1. MoO3, ultrathin sheet: LDA harmonic mean of the directional hole effective masses 1.177 m_0
2. AlGaO3 (space group R3c, rhombohedral), +3.6% (0001) biaxial strain, out-of-plane dimension fixed: PBE0 calculated direct band gap 5.906 eV [experiment: AlGaO3 (alloy, R-3c): band gap = 6.45 eV (film, XPS energy-loss onset)]
3. GePb3 (space group P-4m2, tetragonal): PBE+D3(BJ) N(E) within ~0.2 eV of EF 0.314 states/eV per atom
4. B1 InP: RPBE N(E) within ~0.2 eV of EF 0.564 states/eV per atom, mean magnitude of the group velocity on the Fermi surface 6.877 10⁵ m/s, ΔE relative to the ZB phase 290.1 meV/atom